Benchmark for Pb4Sb6S13 (P1)

Volume
- experiment: 25.01 Å³/atom (diffraction)
- calculated, rVV10: 26.21 Å³/atom
- calculated, r2SCAN+rVV10: 24.81 Å³/atom